Within DFT-LDA, trigonal palladium dioxide (PdO2) (P-3m1) (remark: doubtful: it relaxed to a cell whose proportions differ from the given one's by over 8%) is found to have a calculated min. direct gap of 1.391 eV.

Within HSE, tetragonal ZnHg4S5 (I-4m2) (+1% uniaxial strain along [100]) is found to have a calculated min. direct gap of 0.748 eV, a ΔE vs. the undeformed cell of 0.431 meV/atom and a uniaxial stress (tension positive) of 0.563 GPa.

Within r2SCAN-L, β-beryllium oxide (-1% uniaxial strain along [001]) is found to have a calculated min. direct gap of 7.704 eV. In experiments on unstrained BeO (wurtzite, P63mc), the band gap is 10.6 eV.

tetragonal Si7C (I-42m) was studied in GFN1-xTB (tight binding), where its calculated min. direct gap equals 0.565 eV.

Within RS-DDH, Y2ScInN4 (Cmmm) is found to have a calculated min. direct gap of 1.608 eV.

kesterite CZTSe (I-4) (-2% uniaxial strain along [001]) was studied in r²SCAN (remark: doubtful: the gap is so narrow that the bands may be crossed or inverted), where its calculated min. direct gap equals 0.051 eV. In experiments on unstrained Cu2ZnSnSe4 (tetragonal, I-4), the band gap is 1.0 eV.

Within r2SCAN+D3(BJ)-ATM, rhombohedral AlLaPAs (R3m) is found to have a calculated min. direct gap of 1.652 eV.

Mg2CdO3 (P-3m1) (at 2 GPa) was studied in HSE, where its calculated min. direct gap equals 3.868 eV.

tetragonal ZnMg3O4 (P4/mmm) (-1.5% uniaxial strain along [100]) was studied in r²SCAN, where its calculated min. direct gap equals 4.373 eV.

orthorhombic HfPb2OS3 (Immm) (on the lattice of Ba2HfOS3) was studied in HSE, where its calculated min. direct gap equals 2.019 eV.

tetragonal Hg2AgBSe4 (I-4) was studied in r2SCANh, where its calculated min. direct gap equals 0.581 eV.

Within HSE, orthorhombic Be3HgSTe3 (Amm2) is found to have a calculated min. direct gap of 1.534 eV and a harmonic mean of the directional hole effective masses of 0.290 mₑ.

monoclinic SnBr2I2 (C2/c) (at 3 GPa) was studied in HSE06+D3(BJ), where its calculated min. direct gap equals 2.739 eV.

Within mBEEF, LiGeN (P63mc) is found to have a calculated min. direct gap of 2.809 eV.

Within evGW@r2SCAN, monoclinic Li3AsSe3S (Cm) (on the lattice of Li3SbSe3S) is found to have a calculated min. direct gap of 3.709 eV.

tetragonal CdAg2SiSe4 (I-42m) (+1% uniaxial strain along [001]) was studied in HSE, where its calculated min. direct gap equals 1.452 eV, its ΔE vs. the undeformed cell equals 0.266 meV/atom and its uniaxial stress (tension positive) equals 0.332 GPa.